DFT results

According to DFT (LDA), tetragonal ordered Hf$_{0.25}$Zr$_{0.75}$O$_{2}$ [P-4m2] has a calculated largest gap near E$_{F}$ of 4.036 eV and a calculated HOMO-LUMO energy gap ΔE$_{HL}$ of 4.036 eV.

At the HISS level, La substituting for Y (site 1 of 4) in monoclinic Y$_{6}$ScInN$_{8}$ [P2/m] (1 in 12) shows a calculated largest gap near E$_{F}$ of 1.992 eV and a calculated HOMO-LUMO energy gap ΔE$_{HL}$ of 1.992 eV.

According to HSEsol, orthorhombic Cs$_{2}$AgAs [Cmcm] has a calculated largest gap near E$_{F}$ of 1.549 eV and a calculated HOMO-LUMO energy gap ΔE$_{HL}$ of 1.549 eV.

At the DFT-HSE06 level, As substituting for Se in orthorhombic MgCd$_{2}$SSe$_{2}$ [Imm2] (1 in 10) shows a calculated largest gap near E$_{F}$ of 0.943 eV, a calculated HOMO-LUMO energy gap ΔE$_{HL}$ of 0.943 eV, a net magnetic moment of the simulation cell (spin only) of 1 μ_B and a largest on-site spin moment of 0.388 μ_B.

At the DFT-HSE06 level, Ag substituting for Pt in LiLaPtSn [F-43m] (1 in 8) shows a calculated largest gap near E$_{F}$ of 0.686 eV and a calculated HOMO-LUMO energy gap ΔE$_{HL}$ of 0.000 eV.

According to DFT-r2SCAN, Bi substituting for Si (site 1 of 3) in breyite (monocalcium silicate) [P-1] (1 in 6) has a calculated largest gap near E$_{F}$ of 3.924 eV and a calculated HOMO-LUMO energy gap ΔE$_{HL}$ of 0.736 eV.

As measured, ZnO2 (Pa-3) has a band gap of 4.6 eV (nanostructure, optical absorption). At the DFT (LDA) level, Mg substituting for Zn in cubic zinc dioxide (25% Mg) shows a calculated largest gap near E$_{F}$ of 2.456 eV and a calculated HOMO-LUMO energy gap ΔE$_{HL}$ of 2.456 eV.

Experimentally, undoped Al2O3 (sapphire, R-3c) has a band gap of 9.0 eV. According to DFT-PBEsol, Cd substituting for Al (site 6 of 6) in monoclinic Al$_{2}$O$_{3}$ (aluminum(III) oxide) [Pm] (1 in 12) has a calculated largest gap near E$_{F}$ of 3.550 eV and a calculated HOMO-LUMO energy gap ΔE$_{HL}$ of 0.024 eV.

As measured, undoped NaCl (Fm-3m) has a band gap of 9.0 eV. At the PBE0@PBE level, Te substituting for Cl in orthorhombic NaCl (common salt) [Immm] (under +0.75% of biaxial strain in the (110) plane, 1 in 16) shows a calculated largest gap near E$_{F}$ of 3.045 eV, a calculated HOMO-LUMO energy gap ΔE$_{HL}$ of 2.035 eV, a net magnetic moment of the simulation cell (spin only) of 1 μ_B and a largest on-site spin moment of 0.342 μ_B.

Measurements on undoped Zn2SiO4 (willemite, R-3) find a band gap of 5.4 eV. According to DFT-r2SCAN, Te substituting for Zn in tetragonal Zn$_{2}$SiO$_{4}$ (zinc orthosilicate) [I-42d] (1 in 8) (remark: doubtful) has a calculated largest gap near E$_{F}$ of 1.681 eV.

According to DFT-HSE06, Mo substituting for Nb in cubic Sr$_{2}$AlNbO$_{6}$ (strontium aluminum niobate) [Fm-3m] (1 in 4) has a calculated largest gap near E$_{F}$ of 1.931 eV, a calculated HOMO-LUMO energy gap ΔE$_{HL}$ of 1.561 eV, a net magnetic moment of the simulation cell (spin only) of 1 μ_B and a largest on-site spin moment of 0.800 μ_B.

According to DFT-HSE06, a neutral Ge-on-Si antisite (site 3 of 8) in GeSi8C [Cm] (60-atom cell) has a calculated largest gap near E$_{F}$ of 0.271 eV and a calculated HOMO-LUMO energy gap ΔE$_{HL}$ of 0.271 eV.

At the DFT-r2SCAN level, H substituting for O in delafossite LaCuO$_{2}$ (1 in 16) shows a calculated largest gap near E$_{F}$ of 2.316 eV and a calculated HOMO-LUMO energy gap ΔE$_{HL}$ of 0.000 eV.

According to HSE06+D3(BJ), trigonal ordered Al$_{0.5}$Ga$_{0.5}$N [P3m1] has a calculated largest gap near E$_{F}$ of 4.121 eV and a calculated HOMO-LUMO energy gap ΔE$_{HL}$ of 4.121 eV.

At the DFT-HSE06 level, a sheet of Sn4SSe7 shows a calculated largest gap near E$_{F}$ of 1.618 eV and a calculated HOMO-LUMO energy gap ΔE$_{HL}$ of 1.618 eV.

According to PBE0-1/3, Zn substituting for Hg in orthorhombic Ag$_{2}$HgSiS$_{4}$ [Pmn2$_{1}$] (1 in 4) has a calculated largest gap near E$_{F}$ of 3.209 eV and a calculated HOMO-LUMO energy gap ΔE$_{HL}$ of 3.209 eV.

According to DFT-HSE06, Ge substituting for As (site 1 of 2) in monoclinic Ga$_{4}$PAs$_{2}$Sb [Pm] (1 in 8) has a calculated largest gap near E$_{F}$ of 0.484 eV and a calculated HOMO-LUMO energy gap ΔE$_{HL}$ of 0.000 eV.

According to DD-r2SCANH, S substituting for O (site 1 of 3) in Cd2Mn3O8 [C2/m] (1 in 16) (remark: not the ground state) has a calculated largest gap near E$_{F}$ of 2.587 eV, a calculated HOMO-LUMO energy gap ΔE$_{HL}$ of 2.587 eV, a net magnetic moment of the simulation cell (spin only) of 18 μ_B and a largest on-site spin moment of 3.057 μ_B.

According to DFT-r2SCAN, S substituting for O (5-fold site) in 6H-Ba$_{4}$Ta$_{2}$O$_{9}$ [P6$_{3}$/m] (1 in 18) has a calculated largest gap near E$_{F}$ of 3.448 eV and a calculated HOMO-LUMO energy gap ΔE$_{HL}$ of 3.448 eV.

According to sX-LDA, neutral antisite In on the Ga sublattice (site 1 of 4) in trigonal InGa$_{4}$Al$_{3}$N$_{8}$ [P3m1] (48-atom cell) has a calculated largest gap near E$_{F}$ of 1.711 eV and a calculated HOMO-LUMO energy gap ΔE$_{HL}$ of 1.711 eV.

At the DFT-HSE06 level, neutral antisite Zn on the Mg sublattice in orthorhombic Mg$_{2}$HgZn$_{2}$Te$_{5}$ [Imm2] (30-atom cell) shows a calculated largest gap near E$_{F}$ of 1.673 eV and a calculated HOMO-LUMO energy gap ΔE$_{HL}$ of 1.673 eV.

According to DFT-HSE06, orthorhombic In$_{5}$Ga$_{3}$P$_{3}$As$_{5}$ [Pmm2] has a calculated largest gap near E$_{F}$ of 0.862 eV and a calculated HOMO-LUMO energy gap ΔE$_{HL}$ of 0.862 eV.

When Ba2BiTaO6 (R-3) is measured, the band gap is 3.2 eV (film, 40 nm, optical absorption). At the optB88-vdW level, Pd substituting for Ta in rhombohedral double perovskite Ba$_{2}$BiTaO$_{6}$ (1 in 4) (remark: doubtful) shows a calculated largest gap near E$_{F}$ of 0.311 eV.

At the HSE06+D3(BJ) level, monoclinic SnPt$_{2}$S$_{2}$Se$_{4}$ [Cm] shows a calculated largest gap near E$_{F}$ of 1.090 eV and a calculated HOMO-LUMO energy gap ΔE$_{HL}$ of 1.090 eV.

At the DFT-HSE06 level, tetragonal Li$_{2}$HgBr$_{4}$ [P-42m] shows a calculated largest gap near E$_{F}$ of 3.360 eV and a calculated HOMO-LUMO energy gap ΔE$_{HL}$ of 3.360 eV.

At the DFT-HSE06 level, rhombohedral SrGa$_{2}$B$_{2}$O$_{7}$ [R32] shows a calculated largest gap near E$_{F}$ of 5.707 eV and a calculated HOMO-LUMO energy gap ΔE$_{HL}$ of 5.707 eV.

According to DFT-HSE06, Sn substituting for Nb in monoclinic Ba$_{2}$LaNbO$_{6}$ [C2/m] (16.7% Sn) has a calculated largest gap near E$_{F}$ of 4.536 eV, a calculated HOMO-LUMO energy gap ΔE$_{HL}$ of 0.154 eV, a net magnetic moment of the simulation cell (spin only) of 1 μ_B and a largest on-site spin moment of 0.168 μ_B.

According to r2SCAN+D3(BJ)-ATM, In substituting for Zn (site 1 of 4) in rhombohedral Cd$_{2}$Zn$_{4}$S$_{5}$Se [R3m] (1 in 16) has a calculated largest gap near E$_{F}$ of 0.959 eV and a calculated HOMO-LUMO energy gap ΔE$_{HL}$ of 0.000 eV.

At the DFT-HSE06 level, RbCaBrI2 [P21/m] shows a calculated largest gap near E$_{F}$ of 4.955 eV and a calculated HOMO-LUMO energy gap ΔE$_{HL}$ of 4.955 eV.

At the HISS level, a neutral S-on-Se antisite (site 5 of 5) in a sheet of TiSn4S5Se5 (30-atom cell) shows a calculated largest gap near E$_{F}$ of 1.484 eV and a calculated HOMO-LUMO energy gap ΔE$_{HL}$ of 1.484 eV.

According to DD-RSH-CAM, neutral He at an interstitial site in monoclinic NaNbS$_{6}$ [Cc] (32-atom cell) has a calculated largest gap near E$_{F}$ of 3.119 eV and a calculated HOMO-LUMO energy gap ΔE$_{HL}$ of 3.119 eV.

According to DFT-HSE06, orthorhombic Ag$_{2}$BiSbSe$_{4}$ [Imma] has a calculated largest gap near E$_{F}$ of 0.670 eV and a calculated HOMO-LUMO energy gap ΔE$_{HL}$ of 0.670 eV.